First-principles data

HSE06 gives ZrPd2Hg intermetallic [Fmmm] a density of states within about 0.4 eV of the Fermi energy of 0.500 states/eV per atom and a Γ-point frequency of the computational cell's topmost phonon branch of 198.2 cm-1. r²SCAN predicts that trigonal BaSi2 (external pressure of 1 GPa) has a bulk modulus B_0 of 60 GPa. When BaSi2 (Pnma) at ambient pressure is measured, the bulk modulus is 27.9 GPa. LDA gives Mg2NiPd [Fm-3m] a density of states within about 0.2 eV of the Fermi energy of 0.503 states/eV per atom and a mean Fermi speed of 5.919 10⁵ m/s. PET-OMat-S (machine-learned potential) gives PbSn4S2Se3 [Imm2] (remark: without LO-TO splitting) a highest Γ-point phonon frequency of 191 cm-1. r²SCAN+D3(BJ)-ATM predicts that TaCsOCl4 [C2] has a cell volume per atom of 26.2 Å³ per atom. PET-OMAD-S (machine-learned potential) gives Cu3Au-type Cu3Pt (+2% [110] uniaxial strain) a cell volume per atom of 12.4 Å³ per atom. HSE06 gives ThNF [R-3m] (biaxial ε_∥ = +1.5%, (0001) plane) (remark: without LO-TO splitting) a highest Γ-point phonon frequency of 584 cm-1. HSE06 gives SnSi4Ge5 [R3m] a formation energy per atom of 0.06 eV per atom. HISS predicts that the tantalum titanium vanadium silicide Ta2TiVSi4 [Pmm2] (remark: doubtful: it relaxed to a cell whose proportions differ from the given one's by over 8%) has a cell volume per atom of 14.6 Å³ per atom. mBEEF predicts that Zr2Co intermetallic [I4/mcm] has a density of states within about 0.2 eV of the Fermi energy of 1.044 states/eV per atom. HSEsol gives Al5P3Sb2 [I-4m2] a computed direct gap E_g,dir of 1.288 eV. GGA-PBEsol predicts that TiCr5 intermetallic [C2/m] (biaxial ε_∥ = -2.4%, (010) plane) has a density of states within about 0.2 eV of the Fermi energy of 0.647 states/eV per atom, a strain energy of 15.39 meV per atom and a mean in-plane stress σ_∥ (positive = tensile) of -8.942 GPa.